DFT results

Calculations on half-Heusler PtTiGe in F-43m (+1% uniaxial strain along [111]) with r2SCAN yield an E_strain of 1.170 meV/atom and a uniaxial stress (tension positive) of 2.236 GPa.
With HSE12s, we obtain for Hf4Ga2CN in P-3m1 (on the lattice of Ti4Ga2CN) a N(E) within ~0.2 eV of EF of 0.242 states/eV per atom.
With r2SCAN, we obtain for Cs5HBr3F in Cm an average high-frequency dielectric constant of 2.514 and an orientationally averaged refractive index in the long-wavelength limit of 1.586.
With PBEsol, we obtain for Au2AgTa3 in C2/m a N(E) within ~0.4 eV of EF of 0.789 states/eV per atom, a Hill-averaged shear modulus GH of 75.96 GPa, a Young's modulus (Voigt–Reuss–Hill average) of 202.9 GPa, a highest phonon frequency at q = 0 for the cell used in the calculation of 170.9 cm⁻¹, a mixing enthalpy with respect to P4/mmm TaAu and P4/mmm TaAg of -12.31 meV/atom and a polycrystalline Poisson's ratio ν (Hill average) of 0.336.
With PBEsol, we obtain for NiHf in Cmcm (on the lattice of HfPd) a N(E) within ~0.2 eV of EF of 0.700 states/eV per atom, a mean carrier speed at the Fermi energy of 2.958 10⁵ m/s, an orientationally averaged unscreened plasma frequency of 3.283 eV and an orientationally averaged ρλ figure of merit of 15.80 10⁻¹⁶ Ω m².
With r2SCAN, we obtain for KBaSeBr in P4/mmm a wavenumber of the lowest-lying optical phonon at the Brillouin zone centre (negative if imaginary) of 47.90 cm⁻¹, an average lattice thermal conductivity at 300 K of 4.181 W/(m·K), a lattice thermal conductivity perpendicular to the c axis at 300 K of 4.405 W/(m·K), a κL,c(300 K) of 3.734 W/(m·K) and an isotropic average of the lattice thermal conductivity tensor at 300 K in the absence of isotopic disorder of 4.241 W/(m·K).
Calculations on Al2Ga2N3P in Cmm2 (+1% biaxial strain in the (001) plane) with HSE06 yield a volume per atom of 13.1 Å³ per atom.
Calculations on Ru2O5 in C2/m with PET-OMat-S (machine-learned potential) yield a volume per atom of 13.0 Å³ per atom.
Calculations on SiC in Imm2 with evGW0@r2SCAN yield a calculated Eg (direct) of 2.618 eV. As measured, SiC (cubic, F-43m) has a smallest direct gap of 6.0 eV (300 K).
Calculations on ordered NaBa0.5Sr0.5Sb in P-4m2 with PBEsol yield an electron band mass of 0.19 m0.
With PET-MAD-S 1.6 (machine-learned potential), we obtain for Cu2InAlSeS3 in P1 a transverse acoustic velocity vT in polycrystalline form of 2.437 km/s and a Debye characteristic temperature from elastic data of 297.3 K.
With MS2, we obtain for rutile SnO2 (+4.5% shear strain between [001] and [110]) an E_strain of 7.352 meV/atom and a shear stress τ of 4.305 GPa.
Calculations on AgHg2BSe4 in I-4 (+1.6% biaxial strain in the (001) plane, other dimensions held) with r2SCAN yield a wavenumber of the lowest-lying optical phonon at the Brillouin zone centre (negative if imaginary) of 17.73 cm⁻¹.
Calculations on In2BSb3 in I-4m2 with PBEsol yield a formation enthalpy of 0.29 eV atom⁻¹.
Calculations on AuSrP in P63/mmc with r2SCAN yield a density of 7.547 g/cm^3, a mean NN distance of 2.768 angstrom, a unit-cell parameter a of 4.346 angstrom, a c lattice constant of 8.491 angstrom and an avg. NN distance at the P site (3 neighbors) of 2.509 angstrom.
With PET-OMat-S+D3(BJ) (machine-learned potential), we obtain for InNbO4 in I-4m2 a volume per atom of 14.3 Å³ per atom. In the lab, InNbO4 (P2/c) shows a volume of 11.96 Å³/atom (diffraction).
With LDA, we obtain for α-SnS (-2% biaxial strain in the (100) plane) a volume per atom of 22.4 Å³ per atom. When unstrained SnS (Pnma) is measured, the volume is 24.31 Å³/atom (diffraction).
With PBEsol, we obtain for A15 SnMo3 a N(E) within ~0.2 eV of EF of 0.549 states/eV per atom.
With PET-MAD-S 1.6 (machine-learned potential), we obtain for WMo2Hf3N6 in R32 (remark: doubtful: the cell and its end members may not have kept one structure) a mixing enthalpy with respect to P-6m2 HfWN2 and P-6m2 HfMoN2 of -7.660 meV/atom.
With PET-MAD-S 1.6 (machine-learned potential), we obtain for PdAg in C2/m a volume per atom of 16.1 Å³ per atom.
With HSE06, we obtain for SnZnNa2Cl6 in R3 (remark: without LO-TO splitting) a highest phonon wavenumber at q = 0 (without LO–TO splitting) of 267 cm⁻¹.
With HSE06, we obtain for CuK4CsO2S in P4/mmm a calculated energy gap of 2.66 eV.
Calculations on RuNb3 in Fm-3m (at 5 GPa) with PBEsol yield a volume per atom of 15.9 Å³ per atom.
Calculations on CsNaMg2As2 in P4mm with r2SCAN yield a density of 3.360 g/cm^3, a mean NN distance of 2.939 angstrom, a unit-cell parameter a of 4.479 angstrom, a c lattice constant of 8.729 angstrom and an avg. NN distance at the Cs site (13 neighbors) of 4.019 angstrom.
With BEEF-vdW, we obtain for Sc3CoPt2 in P4/mmm a N(E) within ~0.4 eV of EF of 0.599 states/eV per atom, a spin polarisation near the Fermi level of 4.72 % and a highest spin magnetic moment among all atomic sites of 1.054 μ_B.
With r2SCAN, we obtain for GaZnBa in P-6m2 (remark: doubtful: two programs disagree under PBEsol) an e-ph resistivity at 300 K (I ∥ ab) of 33.68 μΩ·cm, a phonon-induced electrical resistivity in the c direction at 300 K of 313.5 μΩ·cm and an electron-phonon interaction constant lambda of 0.633.
Calculations on YLiRb2F6 in Fm-3m with r2SCAN yield a wavenumber of the lowest-lying optical phonon at the Brillouin zone centre (negative if imaginary) of 76.31 cm⁻¹, an average high-frequency dielectric constant of 2.165, an orientationally averaged refractive index in the long-wavelength limit of 1.472 and a linear birefringence (e-ray index minus o-ray index) of 0.000.
With optB86b-vdW, we obtain for ordered Cd0.5Mg0.5Se0.25Te0.75 in R3m a volume per atom of 32.6 Å³ per atom.
With HSE06+D3(BJ), we obtain for PSe2 in C2 a wavenumber of the lowest-lying optical phonon at the Brillouin zone centre (negative if imaginary) of 32.83 cm⁻¹.
Calculations on Ba6STeSe4 in C2/m with PET-MAD-S 1.6 (machine-learned potential) yield a volume per atom of 37.0 Å³ per atom.
With r2SCAN+D3(BJ), we obtain for YCd2AsO6 in R3 a wavenumber of the lowest-lying optical phonon at the Brillouin zone centre (negative if imaginary) of 76.61 cm⁻¹, an average high-frequency dielectric constant of 4.306, an orientationally averaged refractive index in the long-wavelength limit of 2.075 and a linear birefringence (e-ray index minus o-ray index) of -0.055.
With vdW-DF2, we obtain for PbCd3SeTe3 in R3m a harmonic average of the effective mass of holes over crystal directions of 0.589 m0.